Simulation summary

Compound, Space group, System, experiment, Functional, Calculated smallest direct gap [eV]
CoBr2, P-3m1, on the r2SCAN+U+rVV10 structure, "CoBr2 (P-3m1): band gap = 3.0 eV (film, 1 layer, scanning tunnelling spectroscopy)", GLLB-SC, 2.51
NaCl-type RbBr, -, -, band gap = 7.4 eV (rocksalt), B3LYP, 5.56
scheelite-type PbWO4, I41/a, -, optical gap = 3.8 eV (Urbach fit of room-temperature absorption edge), HSE, 4.71
Sr3Cu2Sc2O5S2, I4/mmm, on the r2SCAN structure, band gap = 3.14 eV (undoped), DD-r2SCANH with spin-orbit coupling, 3.74
MoCdTeO6, #113, structure relaxed with r2SCAN+rVV10, band gap = 3.59 eV (tetragonal), r2SCANh, 4.27
KZn4B3O9, #13, with r2SCAN cell and atomic positions, -, HSE06 with spin-orbit coupling, 4.78
Cs3Sb2Br9, #164, -, "optical gap = 2.66 eV (powder, exciton absorption peak)", HSEsol, 2.36
InLa4SbS9, #92, -, optical gap = 2.07 eV, PBE+D3, 2.22